First-principles data

Ca2Au4Zn3Ga (P-4m2), -4.5% uniaxial strain along [110] / MS-B86bl / theoretical E_gap 0.00 eV
trigonal CoV2 (P-3m1, No. 164) / DFT-r2SCAN (remark: doubtful) / electronic density of states near the Fermi level (within about 0.2 eV) 0.916 states/eV per atom / spin polarisation of the electronic states near the Fermi level 59.84 % / maximum local spin moment 1.310 Bohr magnetons
orthorhombic TlHg2CsTe4 (I222, No. 23) / DFT-r2SCAN / G_H 6.32 GPa / VRH-averaged elastic modulus E 16.06 GPa / Poisson's ratio ν_H in the Hill approximation 0.270 / polycrystalline longitudinal sound velocity 1.810 km s⁻¹ / aggregate shear-wave velocity V_S 1.016 km s⁻¹
Ba2ScAuO6 (Fm-3m) / DFT-r2SCAN / formation energy per atom -2.35 eV atom⁻¹
LaIrGe2 (Cmcm) / DFT-PBEsol / volume 20.4 Å^3/atom
Sr3AsClBr2 (P4/mmm) / MACE-MPA-0 (machine-learned potential) / lowest zone-centre optic mode frequency (negative when imaginary) 34.18 1/cm
orthorhombic SnCdCu2SeTe3 (Ama2, No. 40) / DFT-PBEsol / formation energy per atom -0.20 eV atom⁻¹
trigonal PbLiRbF6 (P312, No. 149) / MS2 (remark: doubtful: it includes the strain energy of another functional's geometry) / formation energy per atom -2.35 eV atom⁻¹
Co2Pt (P-3m1) / DFT-PBEsol / electronic density of states near the Fermi level (within about 0.2 eV) 0.845 states/eV per atom / mean carrier speed at the Fermi energy 4.027 10⁵ m/s / spin polarisation of the electronic states near the Fermi level -59.35 % / maximum local spin moment 1.759 Bohr magnetons / μ_orb of the most magnetic element 0.087 Bohr magnetons
cubic InPd2Mn (Fm-3m, No. 225) / DFT-HSE06 / electronic density of states near the Fermi level (within about 0.2 eV) 0.323 states/eV per atom / spin polarisation of the electronic states near the Fermi level -13.14 % / maximum local spin moment 4.471 Bohr magnetons; vs observed: ordered moment 4.3 μB (cubic, for Mn, 4.2 K)
orthorhombic PbCdK2 (Cmcm, No. 63) / DFT-r2SCAN / volume 38.7 Å^3/atom; vs observed: PbCdK2 (Ama2): volume 38.04 Å³/atom (diffraction)
tetragonal Cd2Zn2SSe3 (P-42_1m, No. 113) / B3PW91 / theoretical min. direct gap 2.229 eV / median optical transition energy 6.687 eV
orthorhombic AlNa2F5 (Immm, No. 71) / DFT-PBEsol / electron effective mass m* 0.57 mₑ
orthorhombic PdZrSi (Pnma, No. 62) / DFT-PBEsol / G_H 99.68 GPa / VRH-averaged elastic modulus E 251.7 GPa / Poisson's ratio ν_H in the Hill approximation 0.263 / polycrystalline longitudinal sound velocity 6.313 km s⁻¹ / aggregate shear-wave velocity V_S 3.582 km s⁻¹ / Debye temperature from elastic constants 469.7 K
Cs2Ca2AsSb (P4mm), on the lattice of Cs2Sr2AsSb / DFT-r2SCAN / hole conductivity effective mass (directional harmonic mean) 2.329 mₑ
Cd2Zn2S3Se (P3m1) / PET-MAD-S 1.6 (machine-learned potential) / lowest zone-centre optic mode frequency (negative when imaginary) 35.43 1/cm
rhombohedral SrHg4As2 (R-3m, No. 166), under uniaxial strain of -1.6% in the [11-20] direction / PET-OMAD-S (machine-learned potential) / strain energy -0.464 meV atom⁻¹ / uniaxial stress (+ tensile, − compressive) 0.398 GPa
cubic Ru3Si (Fm-3m, No. 225) / PBEsol+DMFT / largest lasting magnetic moment of any d shell in the paramagnetic regime 0.727 Bohr magnetons / max. d-shell μ_inst 1.684 Bohr magnetons / quasi-particle mass in units of the bare band mass 1.562
tetragonal TiCaO3 (I4/mcm, No. 140) / AM05 (remark: doubtful) / electron effective mass m* 0.75 mₑ
cubic Cs3SF (Pm-3m, No. 221), same cell size and shape as Rb3SF / GW (G0W0 from r2SCAN) / theoretical E_gap 4.41 eV
orthorhombic SnCd3S2Se2 (Pmm2, No. 25) / optB86b-vdW / electronic density of states near the Fermi level (within about 0.2 eV) 0.138 states/eV per atom
MnFeSn (Pnma) / DFT-PBEsol / electronic density of states near the Fermi level (within about 0.4 eV) 0.782 states/eV per atom / spin polarisation of the electronic states near the Fermi level -36.32 % / maximum local spin moment 2.747 Bohr magnetons
Ba2AgAuTe2F2 (P-4m2) / DFT (LDA) (remark: doubtful: it includes the strain energy of another functional's geometry) / formation energy per atom -1.98 eV atom⁻¹
tetragonal MnGeO2 (P4/nmm, No. 129) / r2SCAN+rVV10 / volume 13.3 Å^3/atom
tetragonal Ga2Ir3Fe (P4/mmm, No. 123), ε_biax = +1% in the (110) plane / DFT-PBEsol / cell length a 2.997 Å / cell length c 9.133 Å / calculated density 15.63 g/cm^3 / nearest-neighbor distance averaged over all atoms 2.580 Å / min. Ir–1NN distance 2.568 Å / first-shell Ir bond distance (max.) 2.644 Å
cubic PbSrGe2O6 (Fm-3m, No. 225) / DFT-HSE06 / theoretical E_gap 1.26 eV
tetragonal ordered Sn0.5Ge0.5S (P4/mmm, No. 123) / DFT (LDA) / formation energy per atom -0.37 eV atom⁻¹
ScHf3C2Te2 (P-3m1), P-3m1 order with 0% unlike pairs / DFT-PBEsol / formation energy per atom -0.94 eV atom⁻¹
cubic SnNi4U (F-43m, No. 216) / DFT-r2SCAN / electronic density of states near the Fermi level (within about 0.2 eV) 1.042 states/eV per atom / spin polarisation of the electronic states near the Fermi level 51.67 % / maximum local spin moment 1.447 Bohr magnetons
BNH2 (P43212), at 1.5 GPa / PET-MAD-S 1.6+D3(BJ) (machine-learned potential) (remark: without LO-TO splitting) / maximum zone-center phonon frequency (no LO-TO splitting) 3569 1/cm; vs observed: BNH2 (P43212) at ambient pressure: highest zone-centre phonon 3442 cm⁻¹ (105 K, ATR infrared spectroscopy)
monoclinic Cu3Si2GeP6 (C2, No. 5) / TASK / electronic density of states near the Fermi level (within about 0.4 eV) 0.311 states/eV per atom
orthorhombic SnSrBaO4 (Cmcm, No. 63) / evGW0@PBEsol / theoretical E_gap 4.77 eV